## MoP (P-6m2), -0.8% uniaxial strain along [0001]
DFT-LDA results
mean atomic volume: 14.0 Å^3/atom
expt.: unstrained MoP (P-6m2): volume 14.35 Å³/atom (diffraction)

## TiNbAlC (P-3m1), -3% uniaxial strain along [0001]
PET-OMat-S (machine-learned potential) results
mean atomic volume: 14.2 Å^3/atom

## Cu2Sb (P4/nmm)
DFT (PBEsol) results
mean atomic volume: 15.8 Å^3/atom
expt.: volume 16.28 Å³/atom (diffraction)

## Si (Ia-3)
RPBE results
mean atomic volume: 18.9 Å^3/atom
expt.: volume 18.26 Å³/atom (diffraction)

## CsW2S6 (Fd-3m)
PET-MAD-S 1.6 (machine-learned potential) results
mean atomic volume: 27.0 Å^3/atom

## Ti2Hf3Nb2C7 (Imm2), at 10 GPa
PET-MAD-S 1.6 (machine-learned potential) results
mean atomic volume: 11.0 Å^3/atom

## Pt3Se4Te2 (P3m1)
PBE+D3(BJ) results
mean atomic volume: 21.1 Å^3/atom

## InGa3Se2S2 (P3m1), -3% uniaxial strain along [1-100]
MACE-MPA-0+D3(BJ) (machine-learned potential) results
mean atomic volume: 24.3 Å^3/atom

## SnZnO2 (Pm), at 4 GPa
r2SCAN+D3(BJ) results
mean atomic volume: 13.8 Å^3/atom

## SnGeSe4 (P2/m), +1.5% biaxial strain in the (100) plane
PBE+D3(BJ) results
mean atomic volume: 23.8 Å^3/atom

## Cd2GeSiN4 (P21)
DFT (PBEsol) results
mean atomic volume: 12.4 Å^3/atom

## Zr3Mn8Zn (Cm)
DFT (PBE) results
mean atomic volume: 13.9 Å^3/atom

## HfZr3O8 (Amm2), at 15 GPa
DFT (PBE) results
mean atomic volume: 10.6 Å^3/atom

## L12 AgAu3
DFT (PBEsol) results
mean atomic volume: 16.8 Å^3/atom

## W2MoCrN4 (P-3m1), -3% uniaxial strain along [0001]
SevenNet-0 (machine-learned potential) results
mean atomic volume: 9.8 Å^3/atom

## TiVGeSi3 (C2), -3.6% uniaxial strain along [100]
DFT (PBE) results
mean atomic volume: 13.6 Å^3/atom

## MnVAsP (P3m1)
CHGNet 0.3.0 (machine-learned potential) results
mean atomic volume: 13.8 Å^3/atom

## Ag2BiNbO6 (R-3), at 2 GPa
DFT (r2SCAN) results
mean atomic volume: 12.6 Å^3/atom

## In5PAs4 (I-4)
PET-MAD-S 1.6+D3(BJ) (machine-learned potential) results
mean atomic volume: 27.4 Å^3/atom

## Zr4CN3 (Pm-3m)
DFT (PBEsol) results
mean atomic volume: 12.0 Å^3/atom

## MgCdTe2 (I-42d)
PET-OMAD-S+D3(BJ) (machine-learned potential) results
mean atomic volume: 32.5 Å^3/atom

## HfMo2CN2 (P-3m1)
MACE-MPA-0 (machine-learned potential) results
mean atomic volume: 11.0 Å^3/atom

## HfSn2SiO8 (C2/m)
MACE-MPA-0 (machine-learned potential) results
mean atomic volume: 11.3 Å^3/atom

## Sr2HfRuO6 (C2/m)
MACE-MPA-0 (machine-learned potential) results
mean atomic volume: 13.3 Å^3/atom

## Ti2NBr (P-6m2), +2% biaxial strain in the (0001) plane
PET-OMat-S (machine-learned potential) results
mean atomic volume: 14.2 Å^3/atom

## wurtzite CdSe, +1.5% uniaxial strain along [0001]
bond-order (force field) results
mean atomic volume: 27.8 Å^3/atom
expt.: unstrained CdSe (P63mc): volume 28.05 Å³/atom (diffraction)

## RuPd3 (P-6m2), at 2 GPa
PET-OMat-S (machine-learned potential) results
mean atomic volume: 14.7 Å^3/atom

## InAl2BN4 (Pm)
DFT (PBE) results
mean atomic volume: 10.7 Å^3/atom

## L12 Pt3Ga (Pm-3m)
PET-OMat-S (machine-learned potential) results
mean atomic volume: 15.3 Å^3/atom
expt.: Pt3Ga (P4/mbm): volume 14.76 Å³/atom (diffraction)

## CsNaF2 (P4/mmm)
r2SCAN+D3(BJ) results
mean atomic volume: 21.8 Å^3/atom

## RuCu (P-6m2)
DFT (r2SCAN) results
mean atomic volume: 12.9 Å^3/atom

## RuCr2MoN4 (Pmm2)
DFT (PBEsol) results
mean atomic volume: 8.9 Å^3/atom